Computed values

Calculations on CaZrNi10 (space group P6/mmm) with GGA-PBE yield a V/N of 13.3 Å3/atom.

Calculations on RbSn2As3O12 (space group R-3) (in the unit cell of RbSn2P3O12) with MS2 yield a reciprocal of the direction-averaged inverse hole effective mass of 2.641 m0.

Calculations on MnFe2CoNi12 (space group R-3m) with r2SCAN meta-GGA yield an E_f of -0.12 eV atom⁻¹.

With PET-OMat-S (machine-learned potential), we obtain for TaMoN2 (space group P-6m2) a V/N of 10.6 Å3/atom.

With DFT-LDA, we obtain for Bi2O2Se (space group I4/mmm) an E_f of -0.98 eV atom⁻¹. Experimentally, it has a formation enthalpy of -438 kJ/mol (give or take 0.035, at 298 K, from decomposition pressures).

With GGA-PBEsol, we obtain for MnFeGe (space group P63/mmc) a DOS within ~0.2 eV of E_F of 0.813 states/eV per atom, a spin polarization near E_F of -2.04 % and a maximum local spin moment of 2.215 μB.

With GGA-PBEsol, we obtain for Mg3Ag13 (space group P4mm) (ε_biax = -3% in the (001) plane, all other strains zero) (remark: doubtful) a strain energy of 23.07 meV/atom.

With GGA-PBEsol, we obtain for ordered Mg0.4Zn0.6O (space group R3m) ((0001) in-plane biaxial strain of +2.4%) a strain energy of 9.472 meV/atom and a ⟨σ_∥⟩ (tension positive) of 5.879 GPa.

With rev-vdW-DF2, we obtain for W2MoTiSi5 (space group Cm) (remark: doubtful: the average over energy may be far from the value at the Fermi level itself, and can even change the other way) a DOS within ~0.2 eV of E_F of 0.156 states/eV per atom.

Calculations on Ta3VO8 (space group P2/m) (-2% biaxial strain in the (001) plane) with GGA-PBE yield a lattice constant a of 4.737 Å, a unit-cell parameter b of 2.940 Å, a unit cell dimension c of 9.931 Å, a ρ of 8.666 g/cm³, a mean NN distance of 1.987 Å and a minimum first-shell coordination distance d_min of Ta of 1.913 Å.

With rev-vdW-DF2, we obtain for CdSn3O4 (space group P4mm) an electron effective mass of 0.95 m0.

Calculations on cubic perovskite CaRuO3 with PBE+rVV10L yield a DOS within ~0.2 eV of E_F of 0.415 states/eV per atom, a spin polarization near E_F of -5.17 % and a maximum local spin moment of 1.332 μB.

With PET-OMAD-S (machine-learned potential), we obtain for WMoN2 (space group P3m1) (-3% biaxial strain in the (10-10) plane) a strain energy of 20.16 meV/atom and a ⟨σ_∥⟩ (tension positive) of -7.748 GPa.

With DFT-LDA, we obtain for beta-Cu2HgI4 (uniaxial strain ε = +1.2% along [110]) (remark: doubtful: the gap is so narrow that the bands may be inverted) a reciprocal of the direction-averaged inverse hole effective mass of 0.324 m0.

With r2SCAN meta-GGA, we obtain for Mg2SSe (space group P3m1) a V/N of 24.4 Å3/atom.

With HSE06 hybrid DFT, we obtain for zircon-type ScPO4 (space group I41/amd) (uniaxial strain ε = +1.5% along [110]) a calculated energy gap of 6.75 eV. Measurements on unstrained ScPO4 (I41/amd) find an optical gap of 7.5 eV (powder, exciton peak in VUV luminescence excitation spectrum).